Simulation summary

Q: What does GGA-PBEsol give for Mo$_{2}$NbO$_{6}$ [P4$_{2}$/mnm, No. 136] (+1.5% (100) biaxial strain)?
A: The volume is 11.3 Å^3/atom.

Task: estimate the r2SCAN+D3(BJ) result for Ga2Si4O11 [P-1] (on the lattice of Al2Si4O11) (remark: doubtful).
Answer: hole effective mass (harmonic mean over directions) 5.196 m_e

Q: What does r²SCAN give for GdAgS2 [R-3m]?
A: The lowest Γ-point phonon frequency excluding acoustic modes (imaginary reported as negative) is 36.69 cm-1.

Q: What does GFN1-xTB (tight binding) give for SnSi$_{5}$C$_{6}$ [R3, No. 146] (uniaxial [0001] strain of -3%)?
A: The theoretical VBM–CBM gap is 2.96 eV.

Q: What does GGA-PBEsol give for GaAl$_{3}$P$_{4}$S$_{12}$Se$_{4}$ [P1, No. 1] ((001)-plane biaxial strain: +1%, cell clamped out of plane)?
A: The m$_{e}$* is 0.76 m_e.

Task: estimate the rVV10 result for CBr2Se4 [Pna21] (+1.5% uniaxial strain along [010]) (remark: doubtful: it relaxed to a cell whose proportions differ from the given one's by over 8%).
Answer: m$_{e}$* 0.46 m_e

Task: estimate the DD-r2SCANH result for BiCdO$_{2}$F [P2$_{1}$/m, No. 11].
Answer: theoretical VBM–CBM gap 4.63 eV

Task: estimate the LAK result for wolfram [Pm-3n, No. 223] (remark: doubtful).
Answer: D(E) averaged from about 0.2 eV below to about 0.2 eV above E$_{F}$ 0.290 states/eV per atom

Task: estimate the N12 result for Hf4TiW [Amm2].
Answer: volume 19.7 Å^3/atom

Task: estimate the HSE result for FePt3 [I4/mmm] (+1.5% biaxial strain in the (001) plane).
Answer: theoretical VBM–CBM gap 0.00 eV

Task: estimate the r²SCAN result for AlAu$_{6}$ [R-3, No. 148] (external pressure of 10 GPa).
Answer: volume 16.3 Å^3/atom

Q: What does PET-OMat-S (machine-learned potential) give for BiCoNb$_{3}$ [P2$_{1}$/m, No. 11]?
A: The isotropic shear modulus μ (Hill approximation) is 49.55 GPa, the aggregate Young's modulus Y (VRH) is 131.3 GPa, the Poisson's ratio (Voigt–Reuss–Hill average) is 0.326, the longitudinal sound velocity v$_{l}$ (polycrystalline) is 4.468 km s⁻¹, the v$_{t}$ (polycrystal) is 2.273 km s⁻¹ and the Θ$_{D}$ (elastic) is 284.6 K.

Task: estimate the HSE result for FeCuSr$_{2}$O$_{3}$Se [P4/nmm, No. 129].
Answer: largest atomic spin magnetic moment 4.154 μB
In the lab, it shows an ordered moment of 4.07 μB (for Fe, 1.5 K, neutron powder diffraction).

Task: estimate the RPA@PBEsol result for V$_{3}$N [P-6m2, No. 187] (remark: doubtful: it includes the strain energy of another functional's geometry).
Answer: heat of formation -0.43 eV atom⁻¹

Task: estimate the HSE result for Sn2CdS3 [Cmmm] (Amm2 order) (remark: doubtful: it includes the strain energy of another functional's geometry).
Answer: heat of formation -0.42 eV atom⁻¹

Task: estimate the GGA-PBEsol result for CrMgH$_{6}$ [R-3, No. 148].
Answer: heat of formation 0.19 eV atom⁻¹

Q: What does GGA-PBEsol give for Al3N2As [I-4m2] (-1.5% biaxial strain in the (001) plane) (remark: without LO-TO splitting)?
A: The highest phonon wavenumber at q = 0 (without LO–TO splitting) is 601 cm-1.

Task: estimate the GGA-PBEsol result for GaNiInF$_{6}$ [P312, No. 149].
Answer: Θ$_{D}$ (elastic) 251.4 K

Q: What does PET-OMat-S (machine-learned potential) give for Ni$_{4}$PtPd$_{2}$Fe [Pmmm, No. 47] (keeping the FeCo$_{2}$PtNi$_{4}$ lattice)?
A: The isotropic shear modulus μ (Hill approximation) is 114.2 GPa, the aggregate Young's modulus Y (VRH) is 303.1 GPa, the Poisson's ratio (Voigt–Reuss–Hill average) is 0.328, the longitudinal sound velocity v$_{l}$ (polycrystalline) is 5.967 km s⁻¹, the v$_{t}$ (polycrystal) is 3.021 km s⁻¹ and the Θ$_{D}$ (elastic) is 445.5 K.

Task: estimate the PET-OMat-S (machine-learned potential) result for Pt$_{3}$Zr$_{2}$Mg$_{2}$ [R-3m, No. 166].
Answer: bulk modulus 111 GPa

Task: estimate the r2SCAN+D3(BJ) result for C$_{18}$H$_{14}$N$_{2}$S$_{4}$ [P2$_{1}$/c, No. 14] (+0.5% (100) biaxial strain) (remark: doubtful).
Answer: m$_{e}$* 3.24 m_e

Task: estimate the SevenNet-0 (machine-learned potential) result for U2AsN2 [P-3m1].
Answer: heat of formation -1.40 eV atom⁻¹

Q: What does SOGGA give for Bi$_{2}$MgO$_{6}$ [P-42$_{1}$m, No. 113]?
A: The volume is 13.1 Å^3/atom.

Task: estimate the PET-OMAD-S (machine-learned potential) result for TiZr$_{4}$InN$_{4}$ [Cm, No. 8].
Answer: volume 13.9 Å^3/atom